formula, space group, system, method, remark, result, experimental value
TlVBr6, No. 12, -, r²SCAN, -, volume 33.6 A^3/atom, -
MgPdGa, P-6m2, -, HSE06, -, computed bandgap energy 0.00 eV, -
Na4SrP2, No. 166, -, PBEsol, doubtful, static dielectric constant 20.7, -
TaRh, No. 123, -, M06-SX, -, computed bandgap energy 0.00 eV, "TaRh (phase not stated): band gap = 0 eV (a metal, no gap)"
Ti6P, No. 162, -, HSE06, -, computed bandgap energy 0.00 eV, -
LuScTa2O8, No. 5, -, LDA, -, harmonic average of the effective mass of holes over crystal directions 2.002 m0, -
CaBiAsO6, No. 149, "(11-20) biaxial strain, ε = -1%", r²SCAN, -, volume 12.9 A^3/atom, -
cubic perovskite MgRbCl3, -, -, HSE06, -, volume 25.3 A^3/atom, MgRbCl3 (P63/mmc): volume = 25.54 Å³/atom (diffraction)